trigonal Cd₃HgZn₂Te₆ (space group P3m1, No. 156) / Stillinger-Weber (force field) (remark: without LO-TO splitting) / highest optical phonon frequency at Γ 263 cm^-1
Zn2SSe (space group Pmn21) / DFT-PBE (remark: without LO-TO splitting) / highest optical phonon frequency at Γ 299 cm^-1
L12 MnNi3 (space group Pm-3m) / DFT-PBEsol / bulk modulus 207 GPa
hexagonal WS₂ (space group P6₃/mmc, No. 194), under 1 GPa / GFN1-xTB (tight binding) / V/N 16.8 Å3/atom [observed: WS2 (P63/mmc) at ambient pressure: volume = 17.68 Å³/atom (diffraction)]
β-H₂CoO₂, biaxially strained by -1.5% in the (0001) plane / HSEsol / magnetic moment per atom 0.60 μ_B/atom
orthorhombic ZrHf₂MoSi₈ (space group C222, No. 21) / PET-OMAD-S (machine-learned potential) / bulk modulus 144 GPa
cubic Y₃GaP₄ (space group Pm3̄m, No. 221) / PET-MAD-S 1.6 (machine-learned potential) / bulk modulus 82 GPa
HfZrW2Cr2 (space group Imm2) / DFT-PBEsol / calculated bandgap energy 0.00 eV